KFe<sub>2</sub>Te<sub>3</sub> (space group P2<sub>1</sub>/m) | DFT (r2SCAN) | largest site-resolved magnetic moment 3.22 Bohr magnetons | saturation magnetic polarisation J<sub>s</sub> 0.00 T | energy of the lowest non-ferromagnetic order relative to the ferromagnetic state -320 meV per magnetic atom
Co<sub>2</sub>OCl<sub>2</sub> (space group Fddd) | r2SCAN+U | largest site-resolved magnetic moment 2.51 Bohr magnetons | saturation magnetic polarisation J<sub>s</sub> 0.00 T | energy of the lowest non-ferromagnetic order relative to the ferromagnetic state -48.5 meV per magnetic atom
Ba<sub>2</sub>MnUO<sub>6</sub> (space group Fm-3m) | r2SCAN+U | largest site-resolved magnetic moment 4.16 Bohr magnetons | saturation magnetic polarisation J<sub>s</sub> 0.38 T | energy of the lowest non-ferromagnetic order relative to the ferromagnetic state 2 meV per magnetic atom
KMnFeF<sub>6</sub> (space group Pmmm) | r2SCAN+rVV10 | largest site-resolved magnetic moment 4.03 Bohr magnetons | saturation magnetic polarisation J<sub>s</sub> 0.00 T | energy of the lowest non-ferromagnetic order relative to the ferromagnetic state -114 meV per magnetic atom
RbCoMn<sub>3</sub>O<sub>8</sub> (space group R3m) | r2SCAN+rVV10 | largest site-resolved magnetic moment 2.51 Bohr magnetons | saturation magnetic polarisation J<sub>s</sub> 0.00 T | energy of the lowest non-ferromagnetic order relative to the ferromagnetic state -8 meV per magnetic atom
MnS (space group P4/nmm) | DFT (r2SCAN) | largest site-resolved magnetic moment 3.99 Bohr magnetons | saturation magnetic polarisation J<sub>s</sub> 0.00 T | energy of the lowest non-ferromagnetic order relative to the ferromagnetic state -373.7 meV per magnetic atom [lab value: MnS (α, Fm-3m): ordered moment 5 μB (for Mn, low temperature, neutron diffraction)]
CoSn(BO<sub>3</sub>)<sub>2</sub> (space group R-3) | r2SCAN+rVV10 (remark: the magnetic order is undecided) | largest site-resolved magnetic moment 2.61 Bohr magnetons | saturation magnetic polarisation J<sub>s</sub> 0.37 T | energy of the lowest non-ferromagnetic order relative to the ferromagnetic state 0.0 meV per magnetic atom [lab value: saturation moment per atom 0.213 μB (powder, in a saturating field, 1.8 K, saturation magnetization in fields up to 14 T)]
Mn<sub>2</sub>FeGaC (space group P4/mmm) | DFT-PBE | largest site-resolved magnetic moment 1.28 Bohr magnetons | saturation magnetic polarisation J<sub>s</sub> 0.75 T | magnitude of the spin polarization at the Fermi level 28 % | energy of the lowest non-ferromagnetic order relative to the ferromagnetic state 5 meV per magnetic atom
monoclinic Ba<sub>2</sub>CoSi<sub>2</sub>O<sub>7</sub> | PBE+U | largest site-resolved magnetic moment 2.48 Bohr magnetons | saturation magnetic polarisation J<sub>s</sub> 0.00 T | energy of the lowest non-ferromagnetic order relative to the ferromagnetic state -3 meV per magnetic atom
HfVAl (space group R-3m) | DFT (r2SCAN) | largest site-resolved magnetic moment 1.11 Bohr magnetons | saturation magnetic polarisation J<sub>s</sub> 0.08 T | magnitude of the spin polarization at the Fermi level 2 % | energy of the lowest non-ferromagnetic order relative to the ferromagnetic state -13 meV per magnetic atom
Co<sub>9</sub>Ni<sub>4</sub>H<sub>3</sub> (space group R-3m) | DFT (r2SCAN) (remark: the magnetic order is undecided) | largest site-resolved magnetic moment 1.97 Bohr magnetons | saturation magnetic polarisation J<sub>s</sub> 1.40 T | magnitude of the spin polarization at the Fermi level 59 % | energy of the lowest non-ferromagnetic order relative to the ferromagnetic state 1 meV per magnetic atom
Cu<sub>2</sub>MnFeS<sub>4</sub> (space group Cm) | DFT (r2SCAN) | largest site-resolved magnetic moment 3.90 Bohr magnetons | saturation magnetic polarisation J<sub>s</sub> 0.00 T | magnitude of the spin polarization at the Fermi level 0.0 % | energy of the lowest non-ferromagnetic order relative to the ferromagnetic state -129 meV per magnetic atom
Ta<sub>2</sub>VO<sub>4</sub> (space group Pnnm) | DFT (r2SCAN) | largest site-resolved magnetic moment 2.16 Bohr magnetons | saturation magnetic polarisation J<sub>s</sub> 0.00 T | energy of the lowest non-ferromagnetic order relative to the ferromagnetic state -169 meV per magnetic atom
AlCr<sub>3</sub>O<sub>6</sub> (space group R3) | DFT-PBE | largest site-resolved magnetic moment 2.35 Bohr magnetons | saturation magnetic polarisation J<sub>s</sub> 0.37 T | energy of the lowest non-ferromagnetic order relative to the ferromagnetic state -100 meV per magnetic atom
WI<sub>2</sub>Cl<sub>2</sub> (space group Cmmm) | DFT (r2SCAN) | largest site-resolved magnetic moment 1.18 Bohr magnetons | saturation magnetic polarisation J<sub>s</sub> 0.15 T | magnitude of the spin polarization at the Fermi level 99 % | energy of the lowest non-ferromagnetic order relative to the ferromagnetic state 17 meV per magnetic atom
Cu<sub>2</sub>BeO<sub>3</sub> (space group Cmc2<sub>1</sub>) | DFT (r2SCAN) | largest site-resolved magnetic moment 0.65 Bohr magnetons | saturation magnetic polarisation J<sub>s</sub> 0.41 T | magnitude of the spin polarization at the Fermi level 100 % | energy of the lowest non-ferromagnetic order relative to the ferromagnetic state 43 meV per magnetic atom
cobalt chloride (CoCl<sub>2</sub>) (space group P4<sub>2</sub>/nmc) | r2SCAN+U+rVV10 | largest site-resolved magnetic moment 2.57 Bohr magnetons | saturation magnetic polarisation J<sub>s</sub> 0.00 T | energy of the lowest non-ferromagnetic order relative to the ferromagnetic state -27 meV per magnetic atom [lab value: CoCl2 (rhombohedral, R-3m): ordered moment 3.1 μB (for Co, neutron diffraction)]
SrYb4Si5O17 (space group P21/m) | DFT (r2SCAN) (remark: the magnetic order is undecided) | largest site-resolved magnetic moment 0.95 Bohr magnetons | saturation magnetic polarisation J<sub>s</sub> 0.00 T | energy of the lowest non-ferromagnetic order relative to the ferromagnetic state 0.0 meV per magnetic atom
VMnPd<sub>2</sub> (space group I4/mmm) | DFT (r2SCAN) | largest site-resolved magnetic moment 3.93 Bohr magnetons | saturation magnetic polarisation J<sub>s</sub> 0.00 T | magnitude of the spin polarization at the Fermi level 0.0 % | energy of the lowest non-ferromagnetic order relative to the ferromagnetic state -320 meV per magnetic atom
Cu<sub>5</sub>O<sub>2</sub>(SeO<sub>3</sub>)<sub>2</sub>Cl<sub>2</sub> (space group P-1) | DFT (r2SCAN) | largest site-resolved magnetic moment 0.65 Bohr magnetons | saturation magnetic polarisation J<sub>s</sub> 0.00 T | energy of the lowest non-ferromagnetic order relative to the ferromagnetic state -22 meV per magnetic atom
Mn<sub>2</sub>FeCl<sub>7</sub> (space group P1) | r2SCAN+rVV10 | largest site-resolved magnetic moment 4.29 Bohr magnetons | saturation magnetic polarisation J<sub>s</sub> 0.27 T | energy of the lowest non-ferromagnetic order relative to the ferromagnetic state -152.1 meV per magnetic atom
RbMo3O6S2 (space group C2/m) | DFT (r2SCAN) | largest site-resolved magnetic moment 1.26 Bohr magnetons | saturation magnetic polarisation J<sub>s</sub> 0.00 T | energy of the lowest non-ferromagnetic order relative to the ferromagnetic state -78 meV per magnetic atom
LiIr<sub>3</sub> (space group P6<sub>3</sub>/mmc) | DFT (r2SCAN) | largest site-resolved magnetic moment 0.38 Bohr magnetons | saturation magnetic polarisation J<sub>s</sub> 0.26 T | magnitude of the spin polarization at the Fermi level 31 % | energy of the lowest non-ferromagnetic order relative to the ferromagnetic state 4 meV per magnetic atom
Y<sub>2</sub>Fe<sub>14</sub>Co<sub>3</sub> (space group R-3m) | DFT (r2SCAN) | largest site-resolved magnetic moment 2.96 Bohr magnetons | saturation magnetic polarisation J<sub>s</sub> 1.87 T | magnitude of the spin polarization at the Fermi level 39 % | energy of the lowest non-ferromagnetic order relative to the ferromagnetic state 137 meV per magnetic atom
Sr<sub>2</sub>FeTaO<sub>6</sub> (space group P2<sub>1</sub>/c) | DFT (r2SCAN) | largest site-resolved magnetic moment 3.94 Bohr magnetons | saturation magnetic polarisation J<sub>s</sub> 0.00 T | energy of the lowest non-ferromagnetic order relative to the ferromagnetic state -31 meV per magnetic atom
ThMn<sub>2</sub> (space group Fd-3m) | DFT (r2SCAN) | largest site-resolved magnetic moment 3.81 Bohr magnetons | saturation magnetic polarisation J<sub>s</sub> 0.00 T | magnitude of the spin polarization at the Fermi level 0.0 % | energy of the lowest non-ferromagnetic order relative to the ferromagnetic state -165 meV per magnetic atom
Cs<sub>2</sub>FeTiO<sub>4</sub> (space group I-4) | r2SCAN+U | largest site-resolved magnetic moment 3.31 Bohr magnetons | saturation magnetic polarisation J<sub>s</sub> 0.00 T | energy of the lowest non-ferromagnetic order relative to the ferromagnetic state -1.1 meV per magnetic atom
Sc<sub>2</sub>Ti<sub>2</sub>C (space group P-3m1) | DFT (r2SCAN) (remark: the magnetic order is undecided) | largest site-resolved magnetic moment 0.40 Bohr magnetons | saturation magnetic polarisation J<sub>s</sub> 0.00 T | magnitude of the spin polarization at the Fermi level 0.0 % | energy of the lowest non-ferromagnetic order relative to the ferromagnetic state -1 meV per magnetic atom
TiCrSi (space group P4/nmm) | DFT (r2SCAN) | largest site-resolved magnetic moment 2.51 Bohr magnetons | saturation magnetic polarisation J<sub>s</sub> 0.00 T | magnitude of the spin polarization at the Fermi level 0.0 % | energy of the lowest non-ferromagnetic order relative to the ferromagnetic state -179 meV per magnetic atom
U2O5 (space group Cm) | r2SCAN+U | largest site-resolved magnetic moment 1.63 Bohr magnetons | saturation magnetic polarisation J<sub>s</sub> 0.19 T | energy of the lowest non-ferromagnetic order relative to the ferromagnetic state -2 meV per magnetic atom
GdTi2B6 (space group Pmma) | DFT-PBE | largest site-resolved magnetic moment 6.89 Bohr magnetons | saturation magnetic polarisation J<sub>s</sub> 0.00 T | magnitude of the spin polarization at the Fermi level 0.0 % | energy of the lowest non-ferromagnetic order relative to the ferromagnetic state -3 meV per magnetic atom
Li<sub>8</sub>Ba<sub>2</sub>Cd<sub>9</sub> (space group R-3m) | DFT (r2SCAN) | largest site-resolved magnetic moment 0.07 Bohr magnetons | saturation magnetic polarisation J<sub>s</sub> 0.02 T | magnitude of the spin polarization at the Fermi level 9 % | energy of the lowest non-ferromagnetic order relative to the ferromagnetic state 17 meV per magnetic atom